[DD-RSH-CAM+SOC] CdAg2SnS4 [I-4]: calculated lowest direct bandgap = 1.821 eV
[DFT (r2SCAN)] GaAl2P2Sb [Imm2]: calculated lowest direct bandgap = 1.098 eV
[DFT (PBEsol)] monoclinic potassium indium iodide (K₃In₂I₅) [C2/m], in the unit cell of Tl₃In₂I₅: calculated lowest direct bandgap = 2.173 eV
[HISS] CsKPdO2 [C2/m]: calculated lowest direct bandgap = 4.260 eV
[r²SCAN+D3(BJ)] trigonal Al₂B₂P₃As [P3m1], shear strain of +1.5% between the [0001] and [112̄0] directions: calculated lowest direct bandgap = 0.579 eV
[rVV10] half-Heusler LiZnAs [F4̄3m]: calculated lowest direct bandgap = 0.295 eV; vs experiment: band gap = 1.51 eV
[r²SCAN0] trigonal ordered Cs₀.₅Rb₀.₅CdP [P3̄m1], in the unit cell of CsKCd₂P₂: calculated lowest direct bandgap = 2.017 eV
[hybrid DFT (HSE06)] AlN [Fm-3m], +1.6% uniaxial strain along [111], other dimensions held: calculated lowest direct bandgap = 6.968 eV; vs experiment: AlN (F-43m): smallest direct gap = 5.93 eV (film, spectroscopic ellipsometry)
[DFT (PBEsol)] monoclinic ordered Zn₁.₅Cd₀.₅OS [C2], +1% biaxial strain parallel to (001): calculated lowest direct bandgap = 0.822 eV
[WC] Ba3Cd3SbAs2H3 [R3], on the lattice of Ba3Mg3SbAs2H3: calculated lowest direct bandgap = 0.967 eV
[optB88-vdW] monoclinic MgVPO₂F₈ [Cm]: calculated lowest direct bandgap = 2.127 eV
[r²SCAN+D3(BJ)-ATM] tetragonal Al₅N₂As₃ [I4̄m2], in the unit cell of Ga₅N₂As₃: calculated lowest direct bandgap = 1.603 eV
[AM05] CaAlNO [Pmc21]: calculated lowest direct bandgap = 2.393 eV
[evGW0@r²SCAN] orthorhombic barium strontium calcium fluoride (BaSrCaF₆) [Imm2]: calculated lowest direct bandgap = 10.56 eV
[MVS] PbCdSSe [P3m1], on the lattice of PbHgSSe: calculated lowest direct bandgap = 2.085 eV
[hybrid DFT (HSE06)] cubic zinc oxide (ZnO) [F4̄3m], ε = +4.5% along [001], all other strain components zero: calculated lowest direct bandgap = 2.075 eV; vs experiment: unstrained ZnO (zinc blende, F-43m): band gap = 3.27 eV
[hybrid DFT (HSE06)] In4S4TeSe [Imm2]: calculated lowest direct bandgap = 2.497 eV
[hybrid DFT (HSE06)] orthorhombic Sn₃Si₂Ge [Imm2], -1% biaxial strain parallel to (001): calculated lowest direct bandgap = 0.966 eV, elastic strain energy = 2.032 meV atom⁻¹, average in-plane stress (tensile positive) = -1.173 GPa
[TM] rhombohedral sodium aluminum bismuth oxide (NaAl₂BiO₆) [R3]: calculated lowest direct bandgap = 0.602 eV
[hybrid DFT (HSE06)] orthorhombic Zn₃S₂Se [Cmc2₁]: calculated lowest direct bandgap = 3.004 eV
[r²SCAN+rVV10] tetragonal Ba₂Zn₂AsSbF₂ [P4mm], ε = -1.5% along [100], all other strain components zero (remark: doubtful: the gap is so narrow that the bands may be crossed or inverted): calculated lowest direct bandgap = 0.072 eV
[hybrid DFT (HSE06)] tetragonal zinc titanium nitride (ZnTiN₂) [I4̄2d]: calculated lowest direct bandgap = 3.707 eV
[evGW0@r²SCAN] monoclinic yttrium indium nitride (Y₅InN₆) [P2/m], +2.4% biaxial strain parallel to (010): calculated lowest direct bandgap = 1.181 eV
[B1WC] trigonal potassium lithium zinc oxide (KLiZnO₂) [P3m1]: calculated lowest direct bandgap = 3.213 eV